Relaxed structures from a DFT study of Sb on C's site in Si2CN4 (Aea2)

They can include metastable forms and reference structures, such as a clean host or a free molecule. Learned potentials proposed many of the starting structures, and made any amorphous part.

A periodic cell (C11N48SbSi24, net moment 1 μB), relaxed in HSE06:
84
Lattice="10.9346 0 0 5.4673 -6.963 -7.2743 5.4673 6.963 -7.2743" pbc="T T T"
C 16.408 -0.008 -14.318
N 19.308 -1.245 -11.878
C 19.134 -0.061 -11.876
C 13.673 0.062 -11.896
N 13.519 1.249 -11.927
N 13.847 -1.123 -11.812
N 18.94 1.122 -11.816
Si 13.143 -4.167 -9.704
Si 7.693 -4.094 -9.678
Si 10.44 -2.83 -9.718
Si 15.859 -2.798 -9.684
Si 11.434 2.812 -9.716
Si 16.94 2.81 -9.679
Si 14.17 4.094 -9.675
Si 8.733 4.162 -9.699
C 10.94 -0.01 -9.559
N 10.866 -1.206 -9.538
N 11.014 1.187 -9.53
N 16.096 -1.153 -9.386
C 16.394 0.007 -9.412
N 16.689 1.168 -9.377
N 11.64 -3.8 -8.936
N 17.123 -3.7 -8.933
N 14.376 -3.259 -8.927
N 8.924 -3.132 -8.945
N 12.95 3.114 -8.943
N 7.492 3.262 -8.926
N 15.68 3.72 -8.93
N 10.233 3.782 -8.936
Si 11.465 -4.166 -7.261
Si 14.16 -2.857 -7.268
Si 8.801 -2.738 -7.273
Si 13.076 2.737 -7.266
Si 7.701 2.861 -7.267
Si 10.407 4.153 -7.262
Si 6.029 -3.988 -7.232
Si 15.837 4.011 -7.228
N 13.602 -1.279 -7.075
C 13.516 -0.085 -7.067
C 8.36 0.089 -7.076
N 8.236 1.279 -7.057
N 10.999 -5.774 -7.02
N 8.513 -1.097 -7.046
N 13.405 1.105 -7.009
N 10.884 5.757 -7.023
N 5.717 -5.586 -6.759
N 5.215 5.608 -6.755
N 12.998 -3.887 -6.512
N 7.541 -3.611 -6.506
N 10.288 -3.156 -6.505
N 15.697 -3.05 -6.521
N 6.165 3.065 -6.522
N 11.579 3.137 -6.506
N 14.321 3.639 -6.506
N 8.872 3.885 -6.513
Si 7.665 -4.083 -4.861
Si 14.206 4.087 -4.854
Si 13.133 -4.214 -4.826
Si 4.898 -2.788 -4.83
Si 10.422 -2.818 -4.822
Si 6.038 2.785 -4.834
Si 11.444 2.817 -4.818
Si 8.733 4.217 -4.829
C 10.931 0.002 -4.57
N 10.824 -1.193 -4.549
N 5.133 -1.15 -4.509
C 5.473 -0.003 -4.546
N 5.815 1.144 -4.518
N 11.036 1.197 -4.517
N 11.62 -3.815 -4.084
N 6.16 -3.709 -4.094
N 3.407 -3.226 -4.084
N 8.898 -3.161 -4.08
N 7.528 3.225 -4.087
N 12.969 3.162 -4.083
N 4.774 3.695 -4.095
N 10.248 3.824 -4.088
N 2.952 -1.141 -2.211
C 8.114 -0.055 -2.216
C 2.816 0.05 -2.212
N 8.009 1.139 -2.228
N 8.272 -1.243 -2.12
N 2.623 1.234 -2.127
Sb 10.929 0.008 -0.833

A periodic cell (C11N48SbSi24, charge -1), relaxed in HSE06 with forces of up to 0.20 eV/Å left:
84
Lattice="10.9346 0 0 5.4673 -6.963 -7.2743 5.4673 6.963 -7.2743" pbc="T T T"
C 16.409 -0.009 -14.326
N 19.308 -1.253 -11.87
C 19.132 -0.069 -11.877
C 13.675 0.071 -11.898
N 13.526 1.258 -11.923
N 13.862 -1.113 -11.806
N 18.919 1.111 -11.813
Si 13.147 -4.169 -9.705
Si 7.688 -4.093 -9.678
Si 10.439 -2.836 -9.725
Si 15.864 -2.805 -9.679
Si 11.434 2.816 -9.723
Si 16.934 2.817 -9.675
Si 14.174 4.092 -9.674
Si 8.729 4.164 -9.7
N 10.865 -1.207 -9.559
C 10.94 -0.011 -9.579
N 11.015 1.186 -9.548
N 16.085 -1.15 -9.399
C 16.393 0.008 -9.423
N 16.698 1.166 -9.391
N 11.645 -3.794 -8.934
N 17.128 -3.692 -8.933
N 14.378 -3.261 -8.927
N 8.928 -3.136 -8.946
N 12.947 3.114 -8.944
N 7.49 3.262 -8.926
N 15.674 3.714 -8.93
N 10.228 3.774 -8.933
Si 11.473 -4.163 -7.26
Si 14.17 -2.852 -7.267
Si 8.798 -2.739 -7.275
Si 13.079 2.737 -7.266
Si 7.69 2.858 -7.264
Si 10.399 4.148 -7.261
Si 6 -4.022 -7.22
Si 15.865 4.045 -7.216
N 13.539 -1.292 -7.106
N 8.563 -1.083 -7.072
C 13.471 -0.097 -7.088
C 8.408 0.102 -7.097
N 8.296 1.293 -7.078
N 11.005 -5.775 -7.029
N 13.365 1.093 -7.024
N 10.88 5.756 -7.03
N 5.642 -5.539 -6.728
N 5.298 5.56 -6.723
N 13.006 -3.891 -6.51
N 7.529 -3.57 -6.504
N 10.288 -3.164 -6.504
N 15.712 -2.958 -6.531
N 6.148 2.973 -6.532
N 11.577 3.142 -6.505
N 14.33 3.605 -6.506
N 8.862 3.892 -6.512
Si 7.653 -4.077 -4.877
Si 14.217 4.082 -4.87
Si 13.135 -4.222 -4.825
Si 4.896 -2.774 -4.837
Si 10.418 -2.821 -4.82
Si 6.04 2.77 -4.841
Si 11.447 2.821 -4.817
Si 8.73 4.225 -4.828
N 10.821 -1.191 -4.561
C 10.931 0.003 -4.571
C 5.474 -0.003 -4.486
N 5.827 1.139 -4.453
N 11.039 1.198 -4.525
N 5.122 -1.146 -4.443
N 11.622 -3.811 -4.084
N 6.159 -3.691 -4.093
N 3.408 -3.234 -4.085
N 8.897 -3.166 -4.083
N 7.528 3.231 -4.088
N 12.969 3.17 -4.086
N 4.774 3.675 -4.094
N 10.246 3.823 -4.088
N 2.955 -1.142 -2.212
C 8.118 -0.055 -2.222
C 2.812 0.049 -2.221
N 8.007 1.139 -2.23
N 2.646 1.237 -2.162
N 8.248 -1.247 -2.148
Sb 10.93 0.011 -0.711

A periodic cell (C11N48SbSi24, charge -2, net moment 1 μB), relaxed in HSE06 with forces of up to 0.19 eV/Å left:
84
Lattice="10.9346 0 0 5.4673 -6.963 -7.2743 5.4673 6.963 -7.2743" pbc="T T T"
C 16.407 -0.04 -14.352
Sb 10.836 0.153 -13.091
N 19.151 -1.264 -11.825
N 14.047 -1.166 -11.78
C 18.96 -0.078 -11.83
N 18.749 1.101 -11.769
C 13.783 0.015 -11.711
N 13.579 1.184 -11.562
Si 14.137 4.043 -9.795
Si 7.697 -4.151 -9.676
Si 13.128 -4.208 -9.74
Si 15.868 -2.883 -9.689
Si 10.431 -2.836 -9.745
Si 11.424 2.795 -9.738
Si 16.87 2.79 -9.696
Si 8.686 4.126 -9.716
N 10.95 -1.237 -9.56
C 16.398 -0.054 -9.452
C 10.976 -0.035 -9.539
N 11.009 1.162 -9.461
N 16.228 -1.245 -9.417
N 16.583 1.129 -9.433
N 11.613 -3.847 -8.976
N 14.342 -3.251 -8.964
N 8.904 -3.11 -8.981
N 12.918 3.139 -8.958
N 7.457 3.193 -8.959
N 10.193 3.74 -8.955
N 15.623 3.71 -8.986
N 17.105 -3.822 -8.931
Si 11.442 -4.185 -7.295
Si 14.16 -2.875 -7.292
Si 8.842 -2.57 -7.327
N 8.975 -0.87 -7.346
Si 13.127 2.791 -7.294
Si 7.612 2.897 -7.27
Si 10.395 4.109 -7.287
Si 15.847 4.297 -7.338
N 16.281 5.868 -7.317
Si 6.178 -3.908 -7.199
C 8.462 0.198 -7.163
N 13.679 -1.252 -7.088
C 13.594 -0.053 -7.09
N 10.865 5.726 -7.082
N 11.022 -5.807 -7.029
N 13.501 1.143 -7.048
N 7.978 1.274 -6.946
N 10.27 -3.181 -6.555
N 6.1 3.212 -6.552
N 12.969 -3.881 -6.535
N 15.669 -3.155 -6.543
N 7.501 -3.072 -6.474
N 11.594 3.114 -6.527
N 8.87 3.839 -6.527
N 14.319 3.773 -6.544
N 6.637 -5.299 -6.371
Si 7.507 -4.289 -5.088
Si 10.32 -2.901 -4.851
Si 4.878 -2.823 -4.856
Si 5.98 2.825 -4.902
Si 14.156 4.094 -4.874
Si 13.072 -4.214 -4.843
Si 11.456 2.737 -4.848
Si 8.746 4.168 -4.835
N 10.697 -1.257 -4.576
N 5.116 -1.156 -4.605
C 10.9 -0.08 -4.612
C 5.401 0.009 -4.636
N 11.104 1.105 -4.607
N 5.671 1.179 -4.617
N 8.822 -3.307 -4.171
N 11.569 -3.828 -4.104
N 6.106 -3.745 -4.102
N 3.363 -3.242 -4.112
N 12.968 3.104 -4.096
N 7.488 3.209 -4.123
N 4.744 3.749 -4.129
N 10.241 3.692 -4.086
N 8.255 -1.266 -2.322
C 8.155 -0.076 -2.303
N 8.031 1.124 -2.258
N 2.895 -1.19 -2.222
C 2.773 0.002 -2.202
N 2.69 1.2 -2.162

A periodic cell (C11N48SbSi24, charge -3), relaxed in HSE06 with forces of up to 0.11 eV/Å left:
84
Lattice="10.9346 0 0 5.4673 -6.963 -7.2743 5.4673 6.963 -7.2743" pbc="T T T"
C 16.424 -0.043 -14.338
Sb 21.004 0.437 -14.005
C 19.613 0.075 -12.216
N 13.99 -1.184 -11.797
N 19.379 -1.145 -11.828
C 13.741 -0.007 -11.778
N 18.978 1.123 -11.767
N 13.557 1.17 -11.667
Si 10.435 -2.846 -9.751
Si 14.155 4.038 -9.769
Si 13.126 -4.199 -9.738
Si 7.691 -4.104 -9.696
Si 15.867 -2.873 -9.694
Si 11.414 2.81 -9.714
Si 16.887 2.787 -9.693
Si 8.681 4.157 -9.699
N 10.941 -1.232 -9.594
C 10.967 -0.032 -9.559
C 16.393 -0.043 -9.452
N 11.02 1.165 -9.47
N 16.191 -1.229 -9.448
N 16.576 1.138 -9.38
N 11.628 -3.828 -8.956
N 14.35 -3.262 -8.96
N 8.925 -3.137 -8.962
N 15.652 3.731 -8.96
N 17.101 -3.795 -8.921
N 12.92 3.136 -8.946
N 7.464 3.205 -8.946
N 10.187 3.753 -8.935
Si 11.473 -4.178 -7.274
Si 14.142 -2.854 -7.293
Si 8.848 -2.665 -7.303
N 8.886 -0.971 -7.272
Si 13.112 2.79 -7.275
Si 7.626 2.864 -7.273
Si 10.388 4.111 -7.268
Si 15.86 4.206 -7.257
Si 6.088 -3.95 -7.187
N 13.598 -1.249 -7.155
N 11.052 -5.812 -7.06
C 13.538 -0.052 -7.115
C 8.471 0.143 -7.146
N 13.461 1.141 -7.034
N 8.102 1.268 -6.976
N 10.858 5.724 -7.041
N 5.468 5.668 -6.823
N 6.098 3.058 -6.562
N 12.979 -3.856 -6.521
N 7.526 -3.291 -6.499
N 10.282 -3.207 -6.524
N 15.666 -3.022 -6.539
N 11.577 3.107 -6.518
N 14.316 3.729 -6.541
N 8.858 3.835 -6.525
N 6.253 -5.339 -6.26
Si 7.403 -4.345 -5.07
Si 5.993 2.803 -4.886
Si 14.214 4.234 -4.883
Si 13.137 -4.279 -4.819
Si 10.325 -2.924 -4.819
Si 4.851 -2.786 -4.828
Si 11.486 2.762 -4.829
Si 8.739 4.151 -4.841
N 10.698 -1.25 -4.578
C 10.934 -0.076 -4.596
C 5.449 0.006 -4.569
N 11.175 1.107 -4.572
N 5.771 1.156 -4.562
N 5.129 -1.146 -4.513
N 11.59 -3.853 -4.099
N 6.084 -3.711 -4.07
N 8.807 -3.304 -4.146
N 3.334 -3.145 -4.098
N 7.493 3.215 -4.117
N 12.979 3.203 -4.098
N 4.755 3.677 -4.105
N 10.231 3.69 -4.088
N 7.978 1.113 -2.358
C 8.143 -0.078 -2.313
N 8.288 -1.265 -2.239
C 2.752 0.029 -2.175
N 2.631 1.223 -2.189
N 2.9 -1.162 -2.129

A periodic cell (C11N48SbSi24, net moment 1 μB), relaxed in HSE06 with forces of up to 0.12 eV/Å left:
84
Lattice="10.9346 0 0 5.4673 -6.963 -7.2743 5.4673 6.963 -7.2743" pbc="T T T"
C 16.409 -0.008 -14.326
N 13.497 1.249 -11.96
N 19.327 -1.245 -11.916
C 19.14 -0.062 -11.894
C 13.666 0.063 -11.913
N 13.851 -1.119 -11.816
N 18.937 1.118 -11.818
Si 13.154 -4.16 -9.703
Si 7.683 -4.094 -9.679
Si 10.444 -2.835 -9.727
Si 15.851 -2.788 -9.697
Si 11.43 2.816 -9.726
Si 16.949 2.8 -9.693
Si 14.18 4.091 -9.678
Si 8.722 4.155 -9.699
C 10.939 -0.01 -9.566
N 10.853 -1.206 -9.547
N 11.025 1.187 -9.539
N 16.082 -1.147 -9.406
C 16.395 0.007 -9.43
N 16.706 1.162 -9.396
N 8.934 -3.157 -8.95
N 11.647 -3.8 -8.942
N 17.124 -3.663 -8.939
N 14.378 -3.242 -8.926
N 12.941 3.137 -8.949
N 7.491 3.245 -8.925
N 15.679 3.683 -8.938
N 10.227 3.782 -8.941
Si 11.478 -4.165 -7.265
Si 14.158 -2.827 -7.269
Si 8.803 -2.75 -7.28
Si 13.075 2.748 -7.273
Si 7.704 2.833 -7.267
Si 10.395 4.152 -7.265
Si 5.998 -3.92 -7.24
Si 15.867 3.943 -7.238
N 13.526 -1.274 -7.103
N 8.529 -1.106 -7.069
C 13.473 -0.078 -7.092
C 8.402 0.082 -7.099
N 8.313 1.275 -7.082
N 11.02 -5.775 -7.027
N 13.386 1.113 -7.032
N 10.865 5.759 -7.032
N 5.545 -5.476 -6.81
N 5.388 5.498 -6.813
N 13.012 -3.884 -6.518
N 7.527 -3.594 -6.511
N 10.29 -3.166 -6.51
N 15.707 -2.925 -6.52
N 6.157 2.945 -6.521
N 11.578 3.147 -6.51
N 14.336 3.621 -6.511
N 8.858 3.883 -6.519
Si 7.661 -4.075 -4.873
Si 14.21 4.079 -4.865
Si 13.138 -4.216 -4.836
Si 4.892 -2.761 -4.819
Si 10.422 -2.822 -4.828
Si 6.045 2.758 -4.823
Si 11.444 2.818 -4.825
Si 8.73 4.218 -4.837
C 10.931 0.001 -4.569
N 10.82 -1.194 -4.544
N 11.04 1.196 -4.515
N 5.137 -1.15 -4.394
C 5.474 -0.003 -4.441
N 5.814 1.143 -4.405
N 11.624 -3.815 -4.094
N 6.149 -3.716 -4.111
N 3.402 -3.226 -4.086
N 8.898 -3.162 -4.085
N 7.534 3.225 -4.089
N 12.971 3.161 -4.086
N 4.785 3.702 -4.111
N 10.246 3.824 -4.097
N 2.91 -1.152 -2.208
C 2.761 0.036 -2.205
C 8.168 -0.042 -2.211
N 8.053 1.151 -2.222
N 8.349 -1.228 -2.113
N 2.542 1.217 -2.115
Sb 10.928 0.013 -0.68

A periodic cell (C11N48SbSi24, net moment 1 μB), relaxed in DD-RSH-CAM with forces of up to 0.12 eV/Å left:
84
Lattice="10.9346 0 0 5.4673 -6.963 -7.2743 5.4673 6.963 -7.2743" pbc="T T T"
C 16.403 -0.002 -14.335
N 19.316 -1.217 -11.908
N 13.868 -1.135 -11.865
C 13.671 0.041 -11.916
C 19.133 -0.041 -11.909
N 18.93 1.134 -11.868
N 13.492 1.218 -11.924
Si 13.144 -4.156 -9.685
Si 7.689 -4.102 -9.67
Si 10.431 -2.822 -9.697
Si 15.867 -2.805 -9.678
Si 11.44 2.818 -9.697
Si 16.936 2.808 -9.676
Si 14.18 4.102 -9.669
Si 8.727 4.155 -9.684
N 10.796 -1.186 -9.518
C 10.936 -0.002 -9.539
C 16.401 0.002 -9.458
N 11.077 1.181 -9.514
N 16.128 -1.157 -9.438
N 16.673 1.161 -9.433
N 11.65 -3.766 -8.919
N 17.13 -3.69 -8.91
N 14.387 -3.254 -8.911
N 8.93 -3.172 -8.92
N 12.941 3.167 -8.92
N 7.483 3.255 -8.91
N 15.674 3.695 -8.909
N 10.22 3.762 -8.919
Si 11.477 -4.153 -7.251
Si 8.797 -2.763 -7.256
Si 14.178 -2.832 -7.257
Si 7.688 2.832 -7.256
Si 13.076 2.764 -7.255
Si 10.394 4.149 -7.251
Si 6.033 -3.986 -7.215
Si 15.835 3.994 -7.214
N 13.702 -1.23 -7.084
N 8.516 -1.12 -7.064
C 13.544 -0.052 -7.089
C 8.326 0.053 -7.092
N 13.37 1.124 -7.054
N 8.151 1.228 -7.08
N 11.083 -5.782 -7.042
N 10.788 5.778 -7.043
N 5.722 -5.588 -6.769
N 5.211 5.595 -6.769
N 12.992 -3.823 -6.494
N 7.539 -3.624 -6.482
N 10.275 -3.188 -6.486
N 15.701 -3.068 -6.499
N 6.166 3.073 -6.499
N 11.595 3.183 -6.485
N 14.33 3.633 -6.481
N 8.878 3.821 -6.494
Si 13.141 -4.19 -4.821
Si 7.666 -4.106 -4.841
Si 4.913 -2.791 -4.814
Si 10.417 -2.821 -4.813
Si 6.022 2.791 -4.815
Si 11.451 2.82 -4.812
Si 14.204 4.107 -4.839
Si 8.727 4.19 -4.822
N 10.767 -1.181 -4.579
C 10.934 0 -4.603
N 11.099 1.181 -4.569
N 5.183 -1.155 -4.521
C 5.469 0 -4.549
N 5.754 1.155 -4.521
N 11.638 -3.78 -4.067
N 6.168 -3.713 -4.074
N 3.424 -3.228 -4.065
N 8.908 -3.198 -4.062
N 7.511 3.227 -4.066
N 12.962 3.197 -4.063
N 4.767 3.71 -4.074
N 10.231 3.783 -4.069
N 8.332 -1.216 -2.168
N 2.965 -1.142 -2.226
C 2.805 0.039 -2.236
C 8.129 -0.04 -2.236
N 7.978 1.142 -2.23
N 2.592 1.213 -2.172
Sb 10.934 0.003 -0.828

A periodic cell (C11N48SbSi24, charge -1), relaxed in DD-RSH-CAM with forces of up to 0.20 eV/Å left:
84
Lattice="10.9346 0 0 5.4673 -6.963 -7.2743 5.4673 6.963 -7.2743" pbc="T T T"
C 16.402 -0.001 -14.342
N 19.303 -1.221 -11.901
N 13.88 -1.13 -11.86
C 13.674 0.045 -11.914
C 19.13 -0.044 -11.91
N 18.921 1.131 -11.861
N 13.503 1.222 -11.911
Si 13.147 -4.154 -9.684
Si 7.687 -4.106 -9.67
Si 10.427 -2.826 -9.702
Si 15.874 -2.813 -9.673
Si 11.444 2.823 -9.702
Si 16.93 2.814 -9.672
Si 14.182 4.106 -9.67
Si 8.723 4.153 -9.683
N 10.786 -1.183 -9.527
N 16.132 -1.158 -9.452
C 10.936 -0.001 -9.55
C 16.401 0.001 -9.471
N 11.084 1.181 -9.522
N 16.67 1.161 -9.447
N 11.653 -3.759 -8.916
N 17.137 -3.692 -8.917
N 8.933 -3.18 -8.921
N 14.386 -3.245 -8.911
N 7.484 3.245 -8.91
N 12.938 3.177 -8.921
N 15.668 3.696 -8.916
N 10.218 3.757 -8.917
Si 11.488 -4.151 -7.251
Si 8.792 -2.769 -7.257
Si 14.193 -2.827 -7.251
Si 7.675 2.827 -7.251
Si 13.08 2.769 -7.256
Si 10.382 4.149 -7.251
Si 6.008 -4.035 -7.207
Si 15.86 4.037 -7.206
N 13.659 -1.237 -7.101
N 8.555 -1.113 -7.084
C 13.506 -0.059 -7.108
C 8.363 0.059 -7.108
N 13.325 1.115 -7.078
N 8.196 1.234 -7.095
N 11.104 -5.784 -7.048
N 10.765 5.782 -7.049
N 5.667 -5.559 -6.751
N 5.265 5.563 -6.752
N 13 -3.821 -6.492
N 7.53 -3.597 -6.479
N 10.279 -3.193 -6.488
N 15.718 -2.995 -6.503
N 6.152 3 -6.502
N 11.591 3.191 -6.489
N 14.337 3.603 -6.478
N 8.87 3.818 -6.491
Si 7.66 -4.105 -4.856
Si 14.21 4.107 -4.854
Si 13.145 -4.195 -4.822
Si 4.915 -2.781 -4.817
Si 10.416 -2.825 -4.814
Si 6.021 2.781 -4.817
Si 11.454 2.824 -4.815
Si 8.724 4.195 -4.822
N 10.76 -1.18 -4.591
C 10.934 0 -4.61
N 11.107 1.18 -4.587
N 5.179 -1.154 -4.463
C 5.468 0 -4.496
N 5.758 1.153 -4.463
N 11.641 -3.778 -4.068
N 6.169 -3.706 -4.074
N 3.423 -3.231 -4.066
N 8.91 -3.2 -4.064
N 7.512 3.231 -4.066
N 12.96 3.201 -4.065
N 4.766 3.705 -4.074
N 10.229 3.779 -4.07
N 2.956 -1.15 -2.221
N 8.308 -1.213 -2.205
C 2.803 0.033 -2.246
C 8.131 -0.034 -2.245
N 7.98 1.149 -2.224
N 2.624 1.212 -2.211
Sb 10.938 0.006 -0.711

A periodic cell (C11N48SbSi24, charge -2, net moment 1 μB), relaxed in DD-RSH-CAM with forces of up to 0.24 eV/Å left:
84
Lattice="10.9346 0 0 5.4673 -6.963 -7.2743 5.4673 6.963 -7.2743" pbc="T T T"
C 16.403 -0.031 -14.373
Sb 10.795 0.157 -13.121
C 18.956 -0.072 -11.854
N 14.02 -1.18 -11.813
N 19.166 -1.248 -11.849
C 13.781 -0.001 -11.762
N 18.726 1.097 -11.803
N 13.602 1.166 -11.632
Si 14.15 4.052 -9.78
Si 7.69 -4.151 -9.669
Si 13.135 -4.203 -9.722
Si 15.867 -2.872 -9.686
Si 10.429 -2.834 -9.74
Si 11.43 2.8 -9.726
Si 16.875 2.795 -9.692
Si 8.688 4.127 -9.703
N 10.891 -1.221 -9.566
N 16.196 -1.223 -9.459
C 10.97 -0.03 -9.548
C 16.395 -0.045 -9.484
N 16.605 1.126 -9.464
N 11.053 1.158 -9.474
N 11.629 -3.811 -8.959
N 8.92 -3.149 -8.964
N 15.623 3.686 -8.962
N 17.116 -3.776 -8.913
N 14.354 -3.255 -8.945
N 7.45 3.21 -8.943
N 12.914 3.173 -8.943
N 10.189 3.728 -8.939
Si 11.459 -4.176 -7.285
Si 14.17 -2.854 -7.281
Si 8.85 -2.601 -7.316
N 8.93 -0.906 -7.338
Si 13.117 2.801 -7.284
Si 7.619 2.88 -7.265
Si 10.386 4.117 -7.276
Si 15.856 4.259 -7.312
N 16.307 5.816 -7.268
Si 6.172 -3.892 -7.185
C 8.45 0.171 -7.186
N 11.075 -5.81 -7.063
N 13.716 -1.225 -7.11
C 13.589 -0.038 -7.112
N 13.452 1.145 -7.075
N 10.801 5.749 -7.096
N 7.999 1.257 -7.007
N 12.97 -3.84 -6.517
N 10.274 -3.197 -6.538
N 7.522 -3.11 -6.463
N 15.673 -3.132 -6.525
N 6.112 3.177 -6.535
N 11.599 3.152 -6.509
N 14.33 3.739 -6.523
N 8.875 3.805 -6.51
N 6.587 -5.29 -6.364
Si 7.504 -4.298 -5.085
Si 5.982 2.808 -4.884
Si 14.157 4.099 -4.864
Si 13.078 -4.205 -4.836
Si 10.322 -2.892 -4.84
Si 4.885 -2.824 -4.838
Si 11.457 2.748 -4.839
Si 8.739 4.151 -4.828
N 5.129 -1.16 -4.584
N 10.674 -1.233 -4.612
C 10.9 -0.068 -4.643
C 5.406 -0.001 -4.621
N 11.13 1.106 -4.641
N 5.67 1.162 -4.609
N 11.588 -3.795 -4.09
N 6.117 -3.745 -4.09
N 3.376 -3.252 -4.093
N 8.834 -3.31 -4.149
N 12.959 3.134 -4.079
N 7.483 3.203 -4.104
N 4.741 3.732 -4.117
N 10.229 3.679 -4.073
N 8.303 -1.246 -2.317
C 8.168 -0.067 -2.297
N 8.012 1.123 -2.255
N 2.92 -1.184 -2.232
C 2.755 -0.004 -2.217
N 2.624 1.182 -2.188

A periodic cell (C11N48SbSi24, charge -3), relaxed in DD-RSH-CAM with forces of up to 0.12 eV/Å left:
84
Lattice="10.9346 0 0 5.4673 -6.963 -7.2743 5.4673 6.963 -7.2743" pbc="T T T"
C 16.417 -0.028 -14.354
Sb 20.997 0.408 -13.999
C 19.601 0.076 -12.241
N 19.362 -1.14 -11.856
N 13.973 -1.203 -11.83
C 13.737 -0.032 -11.822
N 18.977 1.132 -11.812
N 13.566 1.141 -11.726
Si 14.17 4.048 -9.759
Si 13.132 -4.196 -9.719
Si 7.688 -4.108 -9.684
Si 15.868 -2.862 -9.686
Si 10.432 -2.838 -9.736
Si 11.426 2.82 -9.705
Si 16.894 2.792 -9.689
Si 8.687 4.155 -9.689
N 10.875 -1.209 -9.561
N 16.174 -1.213 -9.475
C 10.96 -0.019 -9.549
C 16.398 -0.038 -9.482
N 11.07 1.167 -9.486
N 16.602 1.132 -9.422
N 11.643 -3.794 -8.942
N 17.108 -3.768 -8.907
N 14.361 -3.263 -8.945
N 8.936 -3.168 -8.942
N 7.462 3.221 -8.932
N 12.918 3.176 -8.93
N 10.189 3.744 -8.922
N 15.652 3.707 -8.938
Si 11.485 -4.164 -7.267
Si 14.156 -2.837 -7.283
Si 8.842 -2.698 -7.286
Si 7.634 2.849 -7.268
Si 13.113 2.805 -7.268
Si 10.385 4.122 -7.26
Si 6.077 -3.951 -7.18
N 13.657 -1.221 -7.168
N 8.811 -1.011 -7.238
C 8.431 0.11 -7.156
Si 15.864 4.18 -7.24
N 11.11 -5.811 -7.082
C 13.543 -0.036 -7.139
N 13.41 1.144 -7.076
N 10.78 5.755 -7.057
N 8.086 1.24 -7.037
N 5.439 5.647 -6.813
N 12.977 -3.812 -6.508
N 7.533 -3.354 -6.493
N 10.278 -3.221 -6.511
N 15.672 -3.019 -6.526
N 6.12 3.062 -6.538
N 11.596 3.157 -6.501
N 14.334 3.694 -6.513
N 8.874 3.792 -6.505
N 6.203 -5.334 -6.254
Si 7.383 -4.376 -5.069
Si 5.993 2.802 -4.868
Si 14.216 4.237 -4.871
Si 13.148 -4.262 -4.818
Si 10.333 -2.916 -4.811
Si 4.863 -2.787 -4.819
Si 11.492 2.77 -4.825
Si 8.739 4.127 -4.83
N 10.699 -1.232 -4.608
C 10.938 -0.067 -4.629
C 5.446 0.004 -4.571
N 11.18 1.109 -4.619
N 5.733 1.156 -4.566
N 5.155 -1.148 -4.519
N 11.61 -3.821 -4.084
N 6.097 -3.71 -4.061
N 8.831 -3.312 -4.123
N 3.36 -3.159 -4.079
N 7.493 3.204 -4.098
N 12.977 3.212 -4.08
N 4.761 3.69 -4.089
N 10.231 3.68 -4.072
N 8.341 -1.239 -2.258
C 8.158 -0.066 -2.31
N 7.954 1.113 -2.341
N 2.918 -1.155 -2.16
C 2.737 0.023 -2.188
N 2.578 1.205 -2.189

A periodic cell (C11N48SbSi24, net moment 1 μB), relaxed in DD-RSH-CAM with forces of up to 0.18 eV/Å left:
84
Lattice="10.9346 0 0 5.4673 -6.963 -7.2743 5.4673 6.963 -7.2743" pbc="T T T"
C 16.401 0.002 -14.338
N 19.35 -1.209 -11.954
N 13.859 -1.142 -11.866
C 13.667 0.036 -11.912
C 19.146 -0.034 -11.933
N 18.928 1.136 -11.872
N 13.491 1.213 -11.91
Si 13.145 -4.151 -9.675
Si 7.68 -4.107 -9.66
Si 10.426 -2.817 -9.691
Si 15.867 -2.81 -9.671
Si 11.443 2.822 -9.693
Si 16.946 2.795 -9.685
Si 8.727 4.143 -9.678
Si 14.177 4.103 -9.677
N 10.762 -1.176 -9.507
N 16.132 -1.161 -9.451
C 10.933 0.003 -9.526
C 16.407 -0.005 -9.47
N 11.104 1.181 -9.501
N 16.683 1.153 -9.445
N 11.651 -3.756 -8.915
N 17.125 -3.697 -8.907
N 8.932 -3.193 -8.917
N 14.384 -3.245 -8.905
N 7.484 3.242 -8.904
N 12.937 3.19 -8.914
N 15.667 3.666 -8.921
N 10.218 3.756 -8.91
Si 8.787 -2.78 -7.252
Si 13.079 2.778 -7.252
Si 11.486 -4.15 -7.249
Si 6.001 -4.009 -7.199
Si 14.188 -2.814 -7.248
Si 7.689 2.816 -7.248
Si 15.853 3.927 -7.236
Si 10.385 4.153 -7.245
N 13.678 -1.219 -7.089
N 8.524 -1.13 -7.08
C 8.338 0.042 -7.099
C 13.528 -0.041 -7.099
N 13.357 1.135 -7.071
N 8.173 1.219 -7.08
N 16.294 5.55 -7.138
N 11.123 -5.786 -7.047
N 10.745 5.788 -7.045
N 5.633 -5.567 -6.785
N 12.999 -3.81 -6.493
N 7.525 -3.62 -6.478
N 10.273 -3.198 -6.486
N 15.713 -2.997 -6.492
N 6.161 3.018 -6.476
N 11.602 3.203 -6.479
N 14.351 3.625 -6.473
N 8.874 3.809 -6.486
Si 13.148 -4.185 -4.826
Si 7.662 -4.112 -4.848
Si 4.919 -2.783 -4.805
Si 10.415 -2.827 -4.816
Si 6.019 2.772 -4.789
Si 11.453 2.821 -4.811
Si 14.203 4.104 -4.834
Si 8.727 4.185 -4.817
N 10.755 -1.182 -4.584
C 10.936 -0.003 -4.615
N 11.116 1.176 -4.585
C 5.46 -0.003 -4.477
N 5.197 -1.161 -4.445
N 5.72 1.158 -4.439
N 11.644 -3.778 -4.07
N 6.168 -3.72 -4.07
N 3.427 -3.231 -4.06
N 8.908 -3.204 -4.064
N 7.514 3.22 -4.06
N 12.962 3.199 -4.056
N 4.777 3.736 -4.078
N 10.23 3.773 -4.063
N 2.964 -1.152 -2.22
N 8.361 -1.207 -2.184
C 2.787 0.024 -2.231
C 8.138 -0.035 -2.236
N 7.981 1.147 -2.21
N 2.536 1.193 -2.166
Sb 10.909 0.198 -0.911
